According to SevenNet-l3i5 (machine-learned potential), tetragonal TlInSe2 in I4/mcm has a volume of 30 Å³/atom. In experiments on it, the volume is 27.90 Å³/atom (diffraction).
At the PET-MAD-S 1.6 (machine-learned potential) level, ZrTiGe2 in Amm2 (-2% biaxial strain in the (001) plane) shows a volume of 17 Å³/atom.
According to vdW-DF-C09, fluorite-type stannic oxide in Fm-3m has a volume of 11 Å³/atom. Measurements on SnO2 (P42/mnm) find a volume of 11.97 Å³/atom (diffraction).
According to LDA, h-boron nitride in P6<sub>3</sub>/mmc (+2% [11-20] uniaxial strain) has a volume of 9 Å³/atom. Measurements on unstrained BN (P63/mmc) find a volume of 9.04 Å³/atom (diffraction).
According to PBE, CNZr<sub>2</sub> in P4/mmm (-1.5% [001] uniaxial strain) has a volume of 12 Å³/atom.
According to MACE-MPA-0 (machine-learned potential), PbSrZr2O6 in P4/mmm has a volume of 15 Å³/atom.
At the PBEsol level, GaSeTeTl in P4mm shows a volume of 25 Å³/atom.
According to LDA, O<sub>6</sub>TeW in P4mm has a volume of 13 Å³/atom.
According to EAM (force field), AgAl3 in C2/m (+1.6% biaxial strain in the (001) plane) has a volume of 17 Å³/atom.
According to r2SCAN, ThAu<sub>2</sub> intermetallic in P6/mmm has a volume of 23 Å³/atom. As measured, ThAu2 (P6/mmm) has a volume of 22.06 Å³/atom (diffraction).
According to vdW-DF-cx, BClN<sub>2</sub>Sn in I-4m2 has a volume of 14 Å³/atom.
According to PBEsol, SiSn in P-6m2 has a volume of 27 Å³/atom.
At the PBE level, BaSrPt<sub>10</sub> intermetallic in P6/mmm (biaxially strained by -1% in the (0001) plane) shows a volume of 19 Å³/atom.
According to PET-MAD-S 1.6 (machine-learned potential), the silver bismuth scandium selenide Ag<sub>3</sub>Bi<sub>2</sub>ScSe<sub>6</sub> in P-3m1 has a volume of 24 Å³/atom.
At the PBE level, GeHf<sub>2</sub>O<sub>8</sub>Zr in Pmm2 shows a volume of 11 Å³/atom.
At the LDA level, Ti3Co3GeSi2 in P-62m (at 6 GPa) shows a volume of 12 Å³/atom.